formula; space group; case; method; result; experimental value
ScRh6C2S2; Pm; under biaxial strain of +2% in the (100) plane; PET-OMat-S (machine-learned potential); "E(ε) − E(0) 5.207 meV per atom; average in-plane stress (tensile positive) 3.062 GPa"; -
Ta3HfC2; P6_3/mmc; -; DFT-PBE; mean atomic volume 14.4 Å3/atom; -
Co8GeSi7; R3; +3.6% shear, axes [0001] and [1-100]; DFT-PBEsol; calculated electronic band gap 0.00 eV; -
TaWS2Se2; P3m1; under biaxial strain of +0.75% in the (0001) plane; r²SCAN+rVV10; mean atomic volume 20.4 Å3/atom; -
InGaAsBi; R3m; at the lattice parameters of InGaAsSb; DFT-PBEsol; calculated electronic band gap 0.00 eV; -
PbO; Pmn2_1; at the lattice parameters of SnO; DFT (LDA); calculated electronic band gap 1.46 eV; unstrained PbO (tetragonal alpha-PbO, P4/nmm): band gap 1.9 eV (optical measurement)
Ru3Co2Ni3; P-4m2; -; PET-OMat-S (machine-learned potential); "shear modulus (VRH average) 101.5 GPa; E_VRH 261.8 GPa; elastic constant C11 285.1 GPa; elastic constant C12 182.0 GPa; elastic constant C13 159.1 GPa; elastic constant C33 293.4 GPa"; -
HfTi3NbN5; R3m; -; DFT (LDA); DOS within ~0.2 eV of E_F 0.407 states/eV per atom; -
MgGeN2; P3m1; -; DFT-PBEsol; "shear modulus (VRH average) 71.81 GPa; E_VRH 183.8 GPa; elastic constant C11 251.4 GPa; elastic constant C12 97.95 GPa; elastic constant C13 68.22 GPa"; -
Mn3PtTe4; C2/m; ferromagnetic; DFT-PBEsol; "unit-cell edge length a 13.21 Å; lattice constant b 4.105 Å; cell length c 7.332 Å; mass density 8.707 g/cm^3; mean nearest-neighbour (NN) spacing 2.735 Å; cell angle beta (conventional cell) 123.4 deg"; -
MgCdZnO3; P3m1; -; MACE-MPA-0 (machine-learned potential); E_f -1.77 eV atom⁻¹; -
Mn2STe; Pm; uniaxial [100] strain of -0.75%; DFT-PBEsol; average transverse strain 0.116 %; -
AgSb; P6_3/mmc; -; DFT-r2SCAN; "DOS within ~0.2 eV of E_F 0.412 states/eV per atom; ⟨v_F⟩ 8.229 10⁵ m/s"; -
PtPdSi2; Pmn21; +1% biaxial strain in the (010) plane; DFT-r2SCAN; mean atomic volume 15.1 Å3/atom; -
VSn2S6; P-3m1; uniaxial [0001] strain of +3%, laterally clamped; DFT (LDA); "DOS within ~0.2 eV of E_F 0.299 states/eV per atom; spin polarisation of the electronic states near the Fermi level 89.87 %; maximum spin magnetic moment on a single atom 1.060 μB"; -
Sn2SbTaO6; Pmm2; -; DFT (LDA); DOS within ~0.2 eV of E_F 0.228 states/eV per atom; -